DFT results

trigonal ordered Cd0.5Hg0.25Zn0.25S (P3m1, no. 156) was studied in rMS-RPBEl, where its electron effective mass m* equals 0.12 m0. Within HSE06, cubic CaZnAgGa (F-43m, no. 216) (fixed CaMgAgGa cell) is found to have a near-Fermi-level density of states (DOS, window half-width ≈ 0.2 eV) of 0.363 states/eV per atom and an average v_F of 8.749 10⁵ m/s. monoclinic NiCu2Sn4 (C2/m, no. 12) (-1% strain applied along the [001] axis) was studied in PET-OMat-S (machine-learned potential), where its minimum optical phonon frequency ω_min at the Γ point (imaginary modes negative) equals 65.40 cm⁻¹. trigonal ZrNb2MoS8 (P3m1, no. 156) was studied in PBEsol+SOC, where its near-Fermi-level density of states (DOS, window half-width ≈ 0.4 eV) equals 0.460 states/eV per atom and its maximum spin magnetic moment on a single atom equals 0.001 μ_B. tetragonal HfNbO4 (I-4m2, no. 119) (at a pressure of 16 GPa) was studied in r²SCAN, where its atomic volume equals 12.1 Å^3/atom. hexagonal NaBC (P63/mmc, no. 194) was studied in LDA, where its atomic volume equals 9.1 Å^3/atom. Within r²SCAN, cubic RuRhCdSn (F-43m, no. 216) is found to have a near-Fermi-level density of states (DOS, window half-width ≈ 0.2 eV) of 0.331 states/eV per atom and an average v_F of 7.007 10⁵ m/s. YPd5Ge (P4/mmm) was studied in PBEsol, where its bulk modulus equals 156 GPa. Within PBEsol, rocksalt InP (ε_biax = -1% in the (110) plane) is found to have a calculated energy band gap of 0.00 eV. As measured, InP (phase not stated) has a band gap of 1.35 eV (direct, unstrained). Within HSE06, cooperite (PtS) (-1.5% strain applied along the [100] axis) is found to have an atomic volume of 18.5 Å^3/atom. Experimentally, unstrained PtS (P42/mmc) has a volume of 18.36 Å³/atom (diffraction). orthorhombic CsAuZnSe2 (Cmme, no. 67) was studied in r²SCAN, where its electron effective mass m* equals 0.34 m0. Within HSE06+D3, orthorhombic SiS2 is found to have an a of 5.566 Å, a unit-cell edge length b of 10.17 Å, a unit-cell edge length c of 5.535 Å, a ρ of 1.954 g/cm^3 and a ⟨d_NN⟩ of 2.126 Å. Experiment gives it a = 5.564 Å (structure determination, on the paper's own axes) and a density of 2.02 g/cm³ (orthorhombic). Within LDA, tetragonal LiCu2BiS4 (I-42m, no. 121) (ε_biax = +0.75% in the (001) plane) is found to have a calculated energy band gap of 0.00 eV. monoclinic Al2B4AsP5 (Cm, no. 8) was studied in HSE06, where its average bond length from As to its 3 closest atoms equals 2.090 Å and its average bond length from P to its 3 closest atoms equals 2.092 Å. tetragonal LiCa2AsO (P4/mmm, no. 123) (fixed LiCa2PO cell) was studied in HSE06, where its ⟨d_NN⟩ equals 2.338 Å and its mean As-site bond distance (CN = 12) equals 3.135 Å. Within LDA, gamma-Ge3N4 (Fd-3m) (+2% uniaxial strain along [001]) is found to have a minimum optical phonon frequency ω_min at the Γ point (imaginary modes negative) of 150.2 cm⁻¹.